Within LDA, ordered AgBr0.5I0.5 (space group P4/mmm) is found to have a V/N of 24 Å³ per atom.

Within SevenNet-0 (machine-learned potential), isoferroplatinum (FePt3) (+0.8% biaxial strain parallel to (001)) (remark: not the ground state) is found to have a V/N of 15 Å³ per atom. In experiments on unstrained FePt3 (Pm-3m), the volume is 14.42 Å³/atom (diffraction).